First-principles data

- EuF2 in Fm-3m: LAK net magnetic moment 2.33 μB per atom
- rock salt KBr in Fm-3m: SCAN theoretical least direct gap 5.07 eV [measured: optical gap 6.7 eV (lowest absorption peak)]
- sperrylite (PtAs2): SCAN isotropic shear modulus 104 GPa, isotropic Young's modulus 257 GPa, isotropic Poisson's ratio 0.235, elastic constant C11 350 GPa, elastic constant C12 68.1 GPa, elastic constant C13 68.1 GPa
- Bi7O5F11 in C2: PBE formation energy -2.03 eV per atom
- Ti2SrBaO6 in Fm-3m: PBE+D3 lattice constant a 7.906 Å
- matlockite-type BaClF in P4/nmm: rVV10 elastic constant C33 69.1 GPa, elastic constant C44 20.1 GPa, elastic constant C66 25.5 GPa [measured: C33 65.6 GPa (sound velocities), C44 20.4 GPa (sound velocities), C66 23.8 GPa (sound velocities)]
- ZnHo2BaO5 in Pnma: revPBE volume 14.3 Å³ per atom [measured: volume 13.87 Å³/atom (diffraction)]
- paraelectric SbSI in Pnma, on the r2SCAN+rVV10 structure: PBEsol (remark: on the structure from r²SCAN+rVV10) electronic permittivity 10.3 [measured: SbSI (phase not stated): electronic permittivity 10 (along c, 295 K)]
- PbAlO(BO3) in Pnma: r2SCANh lattice constant a 7.039 Å, lattice constant b 5.729 Å, lattice constant c 8.006 Å [measured: a = 6.921, b = 5.713, c = 8.021 Å (295 K, powder neutron diffraction, on the paper's own axes)]
- Pb4V2O21Se6 in Fdd2: r2SCAN formation energy -1.36 eV per atom
- C14 Cr2Ti in P6_3/mmc: r2SCAN+D4 isotropic shear modulus 74.9 GPa, isotropic Young's modulus 201 GPa, isotropic Poisson's ratio 0.344, elastic constant C11 338 GPa, elastic constant C12 151 GPa, elastic constant C13 160 GPa
- Sc5Si3 in P6_3/mcm: LAK volume 19.8 Å³ per atom
- SnCdNa2S4 in C2: HSE06 theoretical least direct gap 3.08 eV
- Sr3Cu2Sc2O5S2 in I4/mmm, on the r2SCAN structure: HISS theoretical least direct gap 3.72 eV [measured: band gap 3.14 eV (undoped)]
- CsSbS2 in P2_1/c: vdW-DF2 formation energy -0.87 eV per atom
- PbHfO3 in Pbam: r2SCAN0 lattice constant a 5.853 Å, lattice constant b 11.697 Å, lattice constant c 8.156 Å [measured: a = 5.856, b = 11.729, c = 8.212 Å (100 K, diffraction, on the paper's own axes)]
- marcasite-type RuSb2, structure from r2SCAN relaxation: PBEsol with its own U and V theoretical band gap 0.25 eV [measured: band gap 0.29 eV (marcasite, single crystal, electrical resistivity)]
- TiN: r2SCAN+D4 volume 9.4 Å³ per atom [measured: volume 9.49 Å³/atom (diffraction)]
- Cs2W3O12Te in P6_3: r2SCAN static dielectric constant 21.3
- perovskite NiKF3: vdW-DF3-opt2 bulk modulus 85 GPa [measured: bulk modulus 85.1 GPa (adiabatic)]
- MnBaO3 in P6_3mc: BLYP (remark: of the electrons alone, at long wavelengths) refractive index 2.33, birefringence 0.773
- AlSb in F-43m: r2SCAN0 electronic permittivity 9.19 [measured: electronic permittivity 10.24 (zincblende, from refractive index)]
- cubic SrF2: r2SCAN formation energy -4.25 eV per atom [measured: formation enthalpy -1217 kJ/mol, or -4.205 eV/atom (298 K, experimental value from the JANAF tables)]
- Mn3B4 in Immm: MS2 formation energy -0.38 eV per atom [measured: formation enthalpy -236.4 kJ/mol (orthorhombic, 298 K)]